{"formula": "ZrLaBa2O6", "sg": "C2/m, #12", "xc": "HSE12s", "average DOS within approximately ±0.4 eV of the Fermi level [states/eV per atom]": 0.829}
{"formula": "dicobalt boride", "sg": "I4/mcm, #140", "xc": "LDA", "average DOS within approximately ±0.4 eV of the Fermi level [states/eV per atom]": 1.115, "electron spin polarization in an energy window around E_F [%]": -42.83, "maximum site-projected spin moment [μ_B]": 0.830, "experiment": "ordered moment 0.8 μB (tetragonal CuAl2-type, for Co)"}
{"formula": "Pt14MoNb", "sg": "P4/mmm, #123", "case": "neutral platinum vacancy (V_{Pt}) (site 3 of 5), 32 atoms per supercell", "xc": "PBEsol", "average DOS within approximately ±0.4 eV of the Fermi level [states/eV per atom]": 1.015}
{"formula": "Pd2La2PAsO2", "sg": "P4mm, #99", "xc": "PBEsol", "average DOS within approximately ±0.4 eV of the Fermi level [states/eV per atom]": 0.407}
{"formula": "Sn5Ge7", "sg": "P2, #3", "case": "germanium-site phosphorus (P_{Ge}) (site 4 of 4), 1 in every 14 substituted", "xc": "optB88-vdW", "average DOS within approximately ±0.4 eV of the Fermi level [states/eV per atom]": 0.160}
{"formula": "BaIrGe3", "sg": "I4mm", "case": "Sb substituting for Ge (4-fold site), 1 in 15", "xc": "r2SCAN", "average DOS within approximately ±0.4 eV of the Fermi level [states/eV per atom]": 0.351}
{"formula": "Ir3Ru3W2", "sg": "P-6m2, #187", "case": "neutral iridium vacancy (V_{Ir}), 24 atoms per supercell", "xc": "mBEEF", "average DOS within approximately ±0.4 eV of the Fermi level [states/eV per atom]": 0.644}
{"formula": "L12 GaFe3", "case": "gallium-site bismuth (Bi_{Ga}), 1 in every 8 substituted", "xc": "HSE06", "average DOS within approximately ±0.4 eV of the Fermi level [states/eV per atom]": 0.418, "electron spin polarization in an energy window around E_F [%]": -36.73, "net μ_spin per cell [μ_B]": 68.35, "maximum site-projected spin moment [μ_B]": 3.069}
{"formula": "Sr2MgPd3Ge4", "sg": "P-4m2", "case": "neutral Ge vacancy (site 1 of 3), 30-atom cell", "xc": "HISS", "average DOS within approximately ±0.4 eV of the Fermi level [states/eV per atom]": 0.391}
{"formula": "nickel aluminum oxide", "sg": "Fd-3m, #227", "case": "aluminum-site zinc (Zn_{Al}), 1 in every 16 substituted", "xc": "optB88-vdW", "average DOS within approximately ±0.4 eV of the Fermi level [states/eV per atom]": 0.308, "electron spin polarization in an energy window around E_F [%]": -98.94, "net μ_spin per cell [μ_B]": 17, "maximum site-projected spin moment [μ_B]": 1.658}
{"formula": "GaMo2C MAX phase", "sg": "P63/mmc, #194", "case": "carbon-site chlorine (Cl_{C}), 1 in every 8 substituted", "xc": "HSE06", "average DOS within approximately ±0.4 eV of the Fermi level [states/eV per atom]": 0.378}
{"formula": "InZnSr4", "sg": "P4/mmm, #123", "case": "neutral strontium vacancy (V_{Sr}) (4-fold site), 24 atoms per supercell", "xc": "r²SCAN+D3(BJ)-ATM+SOC", "remark": "doubtful: a label or description may not fit the structure that was computed", "average DOS within approximately ±0.4 eV of the Fermi level [states/eV per atom]": 0.775}
{"formula": "NbMoAg2Al4", "sg": "Pmm2", "case": "Au substituting for Ag (next to 2 Ag, 6 Al, 2 Mo and 2 Nb), 1 in 8", "xc": "optPBE-vdW", "average DOS within approximately ±0.4 eV of the Fermi level [states/eV per atom]": 0.661}
{"formula": "Ru3CoRh2Al6", "sg": "Cmmm", "case": "Ni substituting for Co, 1 in 4", "xc": "HSE06", "average DOS within approximately ±0.4 eV of the Fermi level [states/eV per atom]": 0.268}
{"formula": "In8Mg4Ba", "sg": "C2/m, #12", "case": "neutral magnesium vacancy (V_{Mg}), 26 atoms per supercell", "xc": "LDA", "average DOS within approximately ±0.4 eV of the Fermi level [states/eV per atom]": 0.442}
{"formula": "fluorite-type PtAl2", "sg": "Fm-3m", "xc": "PBEsol", "average DOS within approximately ±0.4 eV of the Fermi level [states/eV per atom]": 0.388}